First-principles data

ordered Sn0.75Si0.25S2 (C2, #5) was studied in PBE, where its hole effective mass m_h* harmonically averaged over directions equals 1.055 mₑ. Substitutional germanium on the antimony site in paraelectric SbSI (1/8 substitution) was studied in LDA (remark: doubtful: the moment doesn't fit the electron count, so bands are partly filled on this k-mesh), where its total magnetic moment per cell equals 0.667 μB and its largest local magnetic moment (spin contribution) equals 0.179 μB. Within SevenNet-0 (machine-learned potential), FeCoNi2B2 (Fmm2, #42) is found to have a ΔH_f of -0.30 eV per atom. Within HSE06@PBE, a 2D sheet of 3R-MoSe2 (R3m, #160) (4-layer slab) (remark: doubtful: the step to a band edge, which was taken from another method's bands, may not hold here) is found to have a computed band gap of 1.40 eV. In the lab, MoSe2 (R3m) shows an optical gap of 1.54 eV (nanostructure, 1 layer, photoluminescence). Within RPBE, CoCu (P4/mmm) is found to have a magnetic moment per atom of 0.89 μB per atom. Substitutional aluminum on the magnesium site (next to 1 S and 3 Se) in Mg3SSeTe (P3m1, #156) (1/12 substitution) was studied in PBEsol, where its substitutional energy equals 2.13 eV. ordered Al0.75In0.25 (Pm-3m, #221) was studied in PBEsol (remark: doubtful: it includes the strain energy of another functional's geometry), where its ΔH_f equals 0.14 eV per atom. Neutral antisite lead on the niobium sublattice in A15 Nb3Pb (32-site supercell) was studied in r2SCAN, where its DOS within ~0.4 eV of E_F equals 0.731 states/eV per atom. A (001)-oriented surface of NaAsF6 (Fm-3m, #225) (film 12.1 angstroms in thickness) was studied in PBEsol+D3, where its surface energy σ equals 0.17 J m-2. Within vdW-DF-cx, a (100)-oriented surface of PtPdSi (I-4m2, #119) (film 10.1 angstroms in thickness) is found to have a work function φ of 5.08 eV. Within PBE, Cr3B4 (Immm) is found to have a ΔH_f of -0.46 eV per atom. Measurements on Cr3B4 (Immm) find a formation enthalpy of -281.2 kJ/mol (orthorhombic, 298 K). Within LDA, a (010) film of MgZn2O3 (about 15 Å thick ({110} on the underlying cubic axes), with Cd for the outermost Zn) is found to have an E_vac − E_CBM of 4.97 eV. NaSr3BiO6 (R-3c, #167) was studied in SevenNet-0+D3(BJ) (machine-learned potential), where its average volume per atom equals 15.4 Å³ per atom. Within PBEsol, a neutral mercury vacancy in cinnabar-type HgSe (P3_121, #152) (24-site supercell) is found to have an average outward relaxation of the first-neighbor shell around the defect of 0.121 Å and a max. displacement of host atoms of 0.310 Å. Within PBE, a (11-20)-oriented surface of In3P2As (P3m1, #156) (film 6.4 angstroms in thickness) is found to have an E_vac − E_CBM of 4.46 eV. Within PBEsol, Pd (Fm-3m) is found to have a direction-averaged ω_p of 7.483 eV and a ρ_0λ averaged over transport directions of 4.043 10⁻¹⁶ Ω m². In the lab, Pd (Fm-3m) shows a plasma energy of 6.5 eV (crystalline, Drude range up to 0.16 eV, damping 0.16 eV, optical).